| crystal | symmetry | case | experiment | method | remark | result |
|---|---|---|---|---|---|---|
| TiSi2O6 | C222 | - | - | r²SCAN | - | calculated widest band gap in the vicinity of the Fermi level 4.699 eV; calculated HOMO-LUMO energy gap ΔEHL 4.699 eV |
| α-GeTe | R3m | neutral Ge-on-Te antisite, 32-atom cell, Ge-rich | - | MACE-MPA-0 (machine-learned potential) | - | defect formation enthalpy ΔHf 1.02 eV |
| Ti3TaNbRu5 | Pm | - | - | AM05+SOC | doubtful: it includes the strain energy of another functional's geometry | heat of formation -0.52 eV per atom |
| Au | - | - | volume 16.96 Å³/atom (diffraction) | LDA | - | cell volume per atom 16.7 Å³/atom |
| HfSnO4 | Cmmm | (100) surface, 10.2 Å film | - | r²SCAN | - | ionization potential (IP) 7.53 eV |
| SnSb2Te4 | R-3m | - | - | HSEsol | - | calculated min. direct gap 0.311 eV |
| CuAgS | Cmcm, no. 63 | - | CuAgS (room-temperature orthorhombic (beta), Cmc21): band gap 0.9 eV (optical diffuse reflectance) | LDA | doubtful: the gap is so narrow that the bands may be crossed or inverted | calculated energy band gap 0.11 eV |
| rock-salt PbTe | - | neutral Te vacancy, 32-site supercell, μ_Pb at the Pb-rich limit | - | MACE-MPA-0 (machine-learned potential) | - | defect formation enthalpy ΔHf 0.81 eV |
| MgZnSSe | P3m1 | - | - | GGA-PBE | - | heat of formation -1.07 eV per atom |
| PdTe2 | Pa-3 | (001) surface, 6.8 Å film | - | GGA-PBE | - | average nearest-neighbor distance ⟨dNN⟩ 2.717 angstrom; slab thickness between the outermost nuclei 5.176 angstrom; shortest interatomic distance d_min 2.715 angstrom |
| PbC2O4 | P-1, no. 2 | ultrathin sheet, 2-layer-thick film | - | rev-vdW-DF2 | - | average nearest-neighbor distance ⟨dNN⟩ 1.426 angstrom; separation of the outermost nuclei along the surface normal 8.407 angstrom; mean interlayer distance 4.778 angstrom |
| ordered Sc0.25Al0.75N | Cm, no. 8 | Hf substitutional on Sc (site 2 of 2), 1/4 substitution | - | GGA-PBE | doubtful | ΔE_sub 1.58 eV |
| (100)-oriented ordered Si1.5Ge0.5C surface | I-4m2, no. 119 | 4.9 Å thick film | - | GGA-PBEsol | - | density of states within about 0.2 eV of the Fermi energy 0.308 states/eV per atom |
| (100)-oriented RuMoRbAs2 surface | I-4m2, no. 119 | 7.8 Å thick film | - | GGA-PBEsol | doubtful: it includes the strain energy of another functional's geometry | γ_surf 1.22 J/m^2 |
| AlB2-type YSi2 | - | neutral C interstitial, 24-site supercell, μ_Y at the Y-rich limit | - | GGA-PBE | doubtful: it includes the strain energy of another functional's geometry | defect formation enthalpy ΔHf 1.72 eV |
| ordered Mg0.25Cd0.75O | Pm-3m, no. 221 | - | - | CHGNet 0.3.0 (machine-learned potential) | - | bulk modulus B 132 GPa |
| SnGe2Si2 | Cm | neutral Si-on-Ge antisite (next to 3 Si and 1 Sn), 30-atom cell, from the pure elements | - | MACE-MPA-0 (machine-learned potential) | - | defect formation enthalpy ΔHf 0.04 eV |
| Zn2Ni2SbAs | P4mm, no. 99 | neutral Sb vacancy, supercell of 24 atoms | - | r²SCAN | - | density of states within about 0.4 eV of the Fermi energy 0.445 states/eV per atom |
| Al2CS | Cm, no. 8 | neutral Al vacancy (3-fold site), -1.6% biaxial epitaxial strain on (11-20) (ordered-phase indexing), 32-atom simulation cell | - | GGA-PBEsol | doubtful | cell spin magnetic moment 1 μB |
| AlGa6As7 | Cm, no. 8 | neutral Al-on-Ga antisite (site 1 of 6), pure-element reservoirs, 42-atom supercell | - | revPBE | doubtful: it includes the strain energy of another functional's geometry | defect formation enthalpy ΔHf -0.29 eV |
| SnZnN2 | R3m, no. 160 | neutral N vacancy (next to 1 Sn and 3 Zn), pure-element reservoirs, 28-atom supercell | - | GGA-PBEsol | - | defect formation enthalpy ΔHf 0.03 eV |
| Ga3AlIn4O12 | R3, no. 146 | - | - | MACE-MPA-0 (machine-learned potential) | - | heat of formation -1.97 eV per atom |
| Sn2SiGe3 | P3m1, no. 156 | Al substitutional on Sn (next to 3 Ge and 1 Sn), 1/12 substitution | - | r²SCAN | - | ΔE_sub -0.58 eV |
| Al4GaP3As2 | Cm, no. 8 | - | - | PBE0@PBE | - | calculated widest band gap in the vicinity of the Fermi level 2.398 eV; calculated HOMO-LUMO energy gap ΔEHL 2.398 eV |
| Sn3GeSi2N8 | Pm | neutral Ge-on-Si antisite (site 2 of 2), 28-atom cell, from the pure elements | - | PBE+D3 | doubtful: it includes the strain energy of another functional's geometry | defect formation enthalpy ΔHf 2.16 eV |
| NaCrSe2 | R-3m | Mg substituting for Na, 1 in 7 | - | LDA | - | ΔE_sub 0.60 eV |
| AlGaO3 | R3c, no. 161 | - | - | PET-OMat-S (machine-learned potential) | - | cell volume per atom 9.4 Å³/atom |
| TiWO4 | P-421m, no. 113 | neutral W vacancy, supercell of 24 atoms | - | GGA-PBEsol | - | density of states within about 0.4 eV of the Fermi energy 0.225 states/eV per atom |
| (001)-oriented MnP-type NiGe surface | - | 5.7 Å thick film | - | GGA-PBEsol | - | average nearest-neighbor distance ⟨dNN⟩ 2.318 angstrom; slab thickness between the outermost nuclei 4.435 angstrom; shortest interatomic distance d_min 2.306 angstrom |
| (010)-oriented Si3GeSn2 surface | Imm2, no. 44 | hydrogen-terminated film, 8.3 Å thick | - | GGA-PBE | - | ionization potential (IP) 4.41 eV |
| (11-20)-oriented A7 Sb surface | - | 10.9 Å thick film | - | GGA-PBE | - | average nearest-neighbor distance ⟨dNN⟩ 2.854 angstrom; slab thickness between the outermost nuclei 8.439 angstrom; shortest interatomic distance d_min 2.760 angstrom |
| CuAu-ordered In0.5Ga0.5P | - | - | - | PET-OMAD-S (machine-learned potential) | - | cell volume per atom 22.7 Å³/atom |